Calculated properties

formula, space group, case, functional, remark, result, lab value
SnPbRb₂, C2/c, start: r²SCAN, GW (G₀W₀@r²SCAN), -, calculated VBM–CBM gap 1.44 eV, -
Ti2GeO2, Pmmn, -, DFT-PBEsol, -, crystallographic density Dx 5.82 g/cm³; density of states at the Fermi level 0.39 per eV per atom, -
Si₃N₄ (111), Pmn2₁, -, DFT-r2SCAN, -, E_surf 2.26 J/m^2, Si3N4 (phase not stated): mean surface energy 1.8 J/m² (clean powder)
ZrSc₂S₄, Cmmm, -, r²SCAN+rVV10, -, incompressibility 83 GPa, -
BaPF, P2₁/m, -, DFT-r2SCAN, -, mean atomic volume 24.9 Å3/atom, -
Fe₃NaK₂O₆, Cmc2₁, -, "r²SCAN+U, by a search for non-collinear orders", -, net magnetic moment (non-collinear calculation) 0.00 μB per formula unit, -
zinc-blende CoO, F-43m, -, r²SCAN+U, -, mean atomic volume 11.9 Å3/atom, CoO (Fm-3m): volume 9.68 Å³/atom (diffraction)
Zr5B3, Cmcm, -, DFT-r2SCAN, the magnetic order is undecided, magnetic moment 0.06 μB per atom, -
V₄AlGaO₈, I4̄m2, -, r²SCAN+U, -, magnetic moment 0.00 μB per atom, -
IrCaBa₂O₆, Fm3̄m, "species: O2, start: crystal", DFT-HSE06, -, decomposition energy per O₂ released 3.01 eV per molecule; weight fraction released as O₂ in the first step 4.4 %, -
AuYF₆, C2/c, -, DFT-r2SCAN, -, mean atomic volume 14.6 Å3/atom, -
Ni₉ZrHf₂, P3̄m1, "double counting: fixed, bands: pbesol, kelvin: 600", "PBEsol+DMFT at 600 K with a fixed double counting, paramagnetic", -, calculated paramagnetic-phase band gap from dynamical mean-field theory 0.0 eV; DMFT quasiparticle mass enhancement m*/mb 1.14; DMFT Sommerfeld coefficient Cel/T per formula unit 13.0 mJ/(mol K²); largest screened local moment along one axis from paramagnetic DMFT 0.03 μB; max. local √⟨m_z²⟩ (DMFT) 1.02 μB, -
Ir₂Pd₂S₅, P1, -, r²SCAN+rVV10, -, maximum atomic magnetic moment μ_max 0.34 μB; net magnetization 0.00 T; magnitude of the spin polarisation of the Fermi-level density of states 0.00 %; ferromagnetic stabilization energy relative to the lowest competing magnetic order -4 meV per magnetic atom, -
ZrNb2MoAs4, Pm, (101) surface, DFT-r2SCAN, -, E_surf 1.31 J/m^2, -
Al₃ScC₃, Pnma, start: r²SCAN, GW (G₀W₀@r²SCAN), -, calculated VBM–CBM gap 1.06 eV, -
RhLu₃O₆ (0001), R3̄, -, r²SCAN+rVV10, perhaps lowered by a distortion, E_surf 1.75 J/m^2, -
RuNa₄O₄, I4/m, -, DFT-r2SCAN, -, mean atomic volume 13.2 Å3/atom, -
Al₂CO, Pbca, nonmagnetic calculation, r²SCAN+rVV10, -, calculated VBM–CBM gap 3.39 eV, -
CaNa₂O₂, I4̄2d, -, DFT-r2SCAN, -, crystallographic density Dx 2.43 g/cm³; cohesive energy 3.94 eV per atom, -
Cr2Ru3Al, P-3m1, (10-12) surface, DFT-PBEsol, -, E_surf 2.70 J/m^2, -
V₆NaO₁₅, Cm, -, DFT-r2SCAN, -, formation enthalpy -2.51 eV per atom, V6NaO15 (C2/m): formation enthalpy -1200 kcal/mol (298 K)
Fe₃GdSi₂, P6/mmm, -, DFT-r2SCAN, -, magnetic moment 0.00 μB per atom, -
Sc₃BSe₆, P1̄, -, r²SCAN+rVV10, -, formation enthalpy -1.45 eV per atom, -
Au₆Ti, R3̄, -, DFT-r2SCAN, -, formation enthalpy -0.20 eV per atom, -